Compound & Space group & System & experimental value & Functional & Remark & Result \\
\hline
HfTiGe2 & Pmma & +2.4% biaxial strain in the (001) plane & - & PBEsol & - & unit cell dimension a 7.730 Å; length of lattice vector b 3.881 Å; unit-cell edge length c 4.561 Å; crystal density 9.021 g/cm³; average nearest-neighbor distance 2.739 Å; minimum first-shell coordination distance d$_{min}$ of Ge 2.739 Å \\
Fe$_4$MnV & P$\bar{6}$m2, No. 187 & - & - & MACE-MPA-0 (machine-learned potential) & without LO-TO splitting & highest-frequency Γ mode without LO–TO splitting 292 cm^-1 \\
Al$_2$GaInN$_4$ & I$\bar{4}$, No. 82 & +2.4% [100] uniaxial strain, lateral dimensions fixed & - & r²SCAN+D3(BJ)-ATM & - & calculated minimum direct energy gap 2.413 eV \\
GaIn$_3$Te$_2$Se$_2$ & P3m1, No. 156 & - & - & r²SCAN+D3(BJ) & doubtful: it includes the strain energy of another functional's geometry & enthalpy of formation -0.53 eV atom⁻¹ \\
Zn$_4$Te$_3$S & P$\bar{4}$3m, No. 215 & -2.4% equibiaxial strain in (001) & - & Stillinger-Weber (force field) & - & atomic volume 25.6 A^3/atom \\
anatase TiO2 & I41/amd & - & hole mass 0.8 m_e (anatase) & PBE & - & directional harmonic mean hole mass ⟨1/m$_h$*⟩⁻¹ 1.460 m₀ \\
Bi$_2$SnTe$_4$ & Fmmm, No. 69 & - & Bi2SnTe4 (trigonal, R-3m): density 7.49 g/cm³ (calculated from lattice parameters) & PBE & - & crystal density 6.932 g/cm³; average nearest-neighbor distance 3.140 Å \\
PtPdSe$_2$S$_2$ & - & two-dimensional crystal & - & PET-OMAD-S+D3(BJ) (machine-learned potential) & without LO-TO splitting & highest-frequency Γ mode without LO–TO splitting 426 cm^-1 \\
Pd3AlPb2I2 & Imm2 & - & - & PET-OMat-S (machine-learned potential) & doubtful: it includes the strain energy of another functional's geometry & enthalpy of formation -0.29 eV atom⁻¹ \\
Cu$_4$PdLa & R3m, No. 160 & - & - & PET-OMat-S (machine-learned potential) & - & frequency of the lowest Γ-point optical mode (negative values denote imaginary frequencies) 78.57 cm^-1 \\
HfSi$_7$C$_8$ & Pm, No. 6 & - & - & PET-OMAD-S (machine-learned potential) & - & enthalpy of formation -0.15 eV atom⁻¹ \\
Ni$_3$CoGeSi$_3$ & Pm, No. 6 & +2% equibiaxial strain in (010) & - & LDA & - & DOS within ~0.2 eV of E$_F$ 0.288 states/eV per atom; E(ε) − E(0) 3.094 meV per atom; average of the two in-plane principal stresses (tension taken as positive) 1.993 GPa \\
Cu2In2Se3S & C2 & +1.6% uniaxial strain along [010] & CuInS0.5Se1.5 (alloy, I-42d): band gap 1.0 eV (film, spray pyrolysis) & PBE & - & calculated E$_g$ 0.00 eV \\
hcp elemental iron & P6$_3$/mmc, No. 194 & - & - & PBE & - & DOS within ~0.2 eV of E$_F$ 1.256 states/eV per atom; average Fermi velocity 3.607 10⁵ m/s \\
Mn$_3$YLiO$_8$ & P3m1, No. 156 & - & - & PBE+U & - & enthalpy of formation -2.34 eV atom⁻¹ \\
Sb$_4$TeSe & P$\bar{3}$m1, No. 164 & - & - & PBEsol & - & atomic volume 28.7 A^3/atom \\
Ga$_2$AlSb$_3$S$_9$ & - & two-dimensional crystal & - & r2SCAN & - & calculated minimum direct energy gap 1.293 eV \\
face-centered cubic elemental tin & - & - & Sn (I41/amd): volume 27.06 Å³/atom (298 K, diffraction) & LDA & - & atomic volume 26.0 A^3/atom \\
Pd$_2$GeSi & Pmc2$_1$, No. 26 & +2.25% shear, axes [001] and [010] & - & r2SCAN & - & DOS within ~0.2 eV of E$_F$ 0.240 states/eV per atom \\
HfGe$_2$SiO$_8$ & Pmmm, No. 47 & - & - & HSE06 & - & calculated minimum direct energy gap 3.125 eV \\
orthorhombic magnesium germanium nitride & Pna2$_1$, No. 33 & -2.25% equibiaxial strain in (001) & - & PET-OMAD-S (machine-learned potential) & - & E(ε) − E(0) 12.66 meV per atom; average of the two in-plane principal stresses (tension taken as positive) -7.941 GPa \\
trigonal ferric orthophosphate & - & - & FePO4 (Pnma): ordered moment 4.15 μB (for Fe, at 2 K, by neutron diffraction, on a powder) & LDA & not the ground state & largest on-site spin moment 3.851 μ_B \\
ZrTa2WC4 & Cmmm & +3% biaxial strain in the (010) plane, other dimensions held & - & PBE & - & DOS within ~0.2 eV of E$_F$ 0.337 states/eV per atom; E(ε) − E(0) 46.39 meV per atom; average of the two in-plane principal stresses (tension taken as positive) 20.40 GPa \\
Ta$_2$NiP$_3$F$_3$ & Cm, No. 8 & - & - & r²SCAN+rVV10 & - & atomic volume 16.1 A^3/atom \\
AlSc$_2$N$_3$ & Immm, No. 71 & - & - & LAK & - & directional harmonic mean hole mass ⟨1/m$_h$*⟩⁻¹ 0.429 m₀ \\
α-germanium(II) telluride & - & +0.8% equibiaxial strain in (0001) & - & PBE & - & E(ε) − E(0) 0.842 meV per atom; average of the two in-plane principal stresses (tension taken as positive) 0.694 GPa \\
Ga5As4Sb & Cm & +3% uniaxial strain along [010] & - & GFN1-xTB (tight binding) & - & atomic volume 25.3 A^3/atom \\
lithium hexafluoromanganate(IV) & P$\bar{3}$1c, No. 163 & uniaxial [0001] strain of +1.5% & - & PBE & - & largest on-site spin moment 2.719 μ_B; E(ε) − E(0) 0.151 meV per atom; uniaxial tensile stress (negative in compression) 0.822 GPa \\
zinc silicon nitride & P3m1, No. 156 & - & - & PBE & doubtful & static dielectric constant ε$_0$ 11.0 \\
ReW2O9 & P-3m1 & -2% uniaxial strain along [11-20] & - & LDA & - & unit cell dimension a 5.335 Å; unit-cell edge length c 6.601 Å; crystal density 7.213 g/cm³; average nearest-neighbor distance 1.874 Å; minimum first-shell coordination distance d$_{min}$ of Re 1.866 Å; distance from rhenium to the furthest atom in its first coordination sphere 1.872 Å \\
MoWTe$_4$ & - & two-dimensional crystal, under an in-plane biaxial strain of -0.8% & - & WC & - & calculated E$_g$ 1.14 eV \\
LaH$_2$F & P6/mmm, No. 191 & uniaxial [11$\bar{2}$0] strain of -2% & - & WC & - & calculated minimum direct energy gap 2.418 eV \\